Calculated properties

According to PBEsol, GeSn (Pmma, no. 51) (+0.8% [100] uniaxial strain) has a unit cell dimension a of 4.336 Å, a length of lattice vector b of 4.321 Å, a c of 6.131 Å, a ρ of 5.532 g cm⁻³, an average nearest-neighbor distance of 2.595 Å and a shortest center-to-vertex distance in the Sn coordination polyhedron of 2.648 Å.
According to PBEsol, ZrCo2 (Fd-3m) has a unit cell dimension a of 6.799 Å, a ρ of 8.839 g cm⁻³ and an average nearest-neighbor distance of 2.542 Å. As measured, ZrCo2 (Fd-3m) has a = 6.96 Å (polycrystal, X-ray diffraction at room temperature) and a density of 8.46 g/cm³.